crystal  symmetry  system  method  remark  result  measured
rhombohedral cesium hexachloroantimonate(V) (CsSbCl6)  R-3  -  DFT-r2SCAN  -  mean electron mass 1.18 electron masses  -
LuCoH6  R-3m  -  DFT (LDA)  -  static permittivity 48.5  -
wurtzite GaN  P63mc  -  r2SCANh  -  calculated smallest direct gap 3.036 eV  band gap = 3.44 eV (hexagonal, 298 K)
Hg3Zn4Se7  R3  -  DFT-PBEsol  without LO-TO splitting  top optical phonon 214 cm⁻¹  -
SrSi2  R-3m  -  PET-OMat-S (machine-learned potential)  without LO-TO splitting  top optical phonon 425 cm⁻¹  -
orthorhombic CNZr4  Cmmm  -  optB86b-vdW  -  volume 16.4 Å³ per atom  -
cubic BaCa3Pd  Pm-3m  -  DFT (LDA)  doubtful  density of states within about 0.2 eV of the Fermi level 0.860 states/eV per atom  -
CsVCl6  F-43m  -  AM05  -  volume 36.2 Å³ per atom  -
triclinic As3GeMg2PPb  P1  with the lattice vectors of Mg2SnPbPAs3  DFT-PBEsol  without LO-TO splitting  top optical phonon 324 cm⁻¹  -
orthorhombic ordered Cd0.75Zn0.25S0.25Te0.75  Amm2  -  HISS  -  calculated band gap 1.17 eV  -
hexagonal InNiTi  P-62m  -  MACE-MPA-0 (machine-learned potential)  -  energy of formation -0.26 eV per atom  -
InGaF6  R-3  -  DFT-PBEsol  doubtful  hole mass (harmonic mean over directions) 3.310 m_e; Poisson's ratio (Hill average) 0.075  -
hexagonal ordered NaZnGe0.5Sn0.5  P-6m2  -  PET-OMat-S (machine-learned potential)  -  energy of formation -0.07 eV per atom  -
wurtzite gallium(III) phosphide  -  -0.75% (11-20) biaxial strain  GFN1-xTB (tight binding)  -  volume 22.3 Å³ per atom  unstrained GaP (F-43m): volume = 20.24 Å³/atom (diffraction)
monoclinic diantimony trioxide (Sb2O3)  P2_1/c  (010) plane strained biaxially by -3.6%, remaining dimensions unchanged  DD-RSH-CAM  -  calculated band gap 3.55 eV  unstrained Sb2O3 (phase not stated): band gap = 4.2 eV
monoclinic calcium disulphide (CaS2)  C2/c  -  mBEEF  doubtful  hole mass (harmonic mean over directions) 1.207 m_e  -
orthorhombic AlAsIn3N3  Pmm2  -  PET-OMat-S (machine-learned potential)  -  energy of formation -0.11 eV per atom  -
orthorhombic ordered RbVBr2.5Cl0.5  Amm2  -  PBEsol+SOC  not the ground state  largest spin moment on one atom 2.610 μB; largest orbital moment on one atom, in size 0.009 μB  -
tetragonal ordered NbTaGe0.5Si0.5  P4mm  -  MACE-MPA-0 (machine-learned potential)  doubtful: the cell is unstable against strain in DFT  elastic constant C11 211.8 GPa; elastic constant C12 230.4 GPa; elastic constant C13 124.9 GPa; elastic constant C33 368.7 GPa; elastic constant C44 81.73 GPa  -
tetragonal Ru3Ta4W  P4/mmm  -  r2SCAN+rVV10  doubtful: it includes the strain energy of another functional's geometry  energy of formation -0.32 eV per atom  -
triclinic AsCo2O8P  P-1  -  PET-OMAD-S+D3(BJ) (machine-learned potential)  -  shear modulus (Hill average) 64.37 GPa; Young's modulus (Hill average) 155.3 GPa; highest zone-centre vibration of the computed cell 734.7 cm⁻¹; energy of mixing from CoAsO4 and CoPO4 in the C2/m structure 4.304 meV/atom; Poisson's ratio (Hill average) 0.207  -
TaWCu2  Pm  -  HSE03  -  calculated band gap 0.00 eV  -
rhombohedral ordered HgSe0.5Te0.5  R3m  -  HISS  -  volume 31.7 Å³ per atom  -
tetragonal Ag2HgS4Sn  I-42m  -1% [001] uniaxial strain  DFT-HSE06  -  calculated smallest direct gap 0.997 eV; energy relative to the unstrained cell 0.237 meV/atom; uniaxial stress, positive in tension -0.302 GPa  unstrained Ag2HgS4Sn (wurtzite-stannite, Pmn21): band gap = 1.32 eV